| Formula | Functional | Volume [Å³/atom] | expt. |
|---|---|---|---|
| cubic KTaO3 | DFT-LDA | 12.3 | volume 12.69 Å³/atom (298 K, diffraction) |